Calculated properties

At the PBEsol level, Zr2TiVN4 (P3m1, trigonal) (with the lattice vectors of Zr2TiNbN4) shows a phonon-limited resistivity at 300 K of 76.8 μΩ cm.

According to r²SCAN+D3(BJ), AlZn3 (Pm-3m, cubic) (with the lattice vectors of AlPd3) has a density of states within about 0.2 eV of the Fermi level of 0.278 states/eV per atom and a mean Fermi velocity of 13.85 10⁵ m/s.

At the HSE03 level, GeSi7C2 (R3m) (-2% biaxial strain in the (0001) plane) shows a density of states within about 0.2 eV of the Fermi level of 0.083 states/eV per atom, an energy relative to the unstrained cell of 9.490 meV/atom and a mean in-plane stress, positive in tension of -4.569 GPa.

At the PET-MAD-S 1.6+D3(BJ) (machine-learned potential) level, NaLi2Zr3Rh3Sn3 (Imm2) shows a lowest optical phonon at the zone centre (negative if imaginary) of 78.90 cm⁻¹.

According to BEEF-vdW, Sn2PbSi (P3m1, trigonal) (1.5 GPa) has a theoretical band gap of 0.00 eV.

At the r²SCAN level, Au2CuSn (R3m, rhombohedral) (-1% equibiaxial strain in (10-10)) shows a lowest optical phonon at the zone centre (negative if imaginary) of 69.94 cm⁻¹.

According to HISS, Sc4SnB2Se (P-6m2, hexagonal) has a theoretical band gap of 0.00 eV.

At the LDA level, SiC3 (P31m, trigonal) shows an energy of mixing from Si and C in the P63/mmc structure of 269.7 meV/atom.

According to GFN1-xTB (tight binding), Ge3Si2 (I41/amd, tetragonal) has a volume of 23.3 Å³ per atom.

At the PET-OMat-S (machine-learned potential) level, YScGa2N4 (P4/mmm, tetragonal) shows a shear modulus (Hill average) of 119.0 GPa, a Young's modulus (Hill average) of 288.5 GPa, an elastic constant C11 of 308.6 GPa, an elastic constant C12 of 93.75 GPa, an elastic constant C13 of 101.4 GPa and an elastic constant C33 of 291.1 GPa.

According to r²SCAN, CaFeO3 (Pm-3m) (on the lattice of BaFeO3) has a magnetic moment of 0.80 μB per atom.

According to optB88-vdW, CdSbCl (P21/m, monoclinic) has a bulk modulus of 24 GPa.

According to HSE06, Ba2SrAu (Amm2, orthorhombic) has a density of states within about 0.2 eV of the Fermi level of 0.716 states/eV per atom and a mean Fermi velocity of 3.471 10⁵ m/s.

At the HSE06 level, YNbSe4 (C2/c) (-1% biaxial strain in the (010) plane) shows a theoretical smallest direct gap of 0.625 eV, an energy relative to the unstrained cell of 2.026 meV/atom and a mean in-plane stress, positive in tension of -1.328 GPa.

According to LDA, karrooite (MgTi2O5) (Cmcm, orthorhombic) has a volume of 11.1 Å³ per atom. In experiments on it, the volume is 11.37 Å³/atom (diffraction).

At the r²SCAN level, Y2HfNbSi2 (P-4m2, tetragonal) shows a phonon-limited resistivity at 300 K of 58.4 μΩ cm.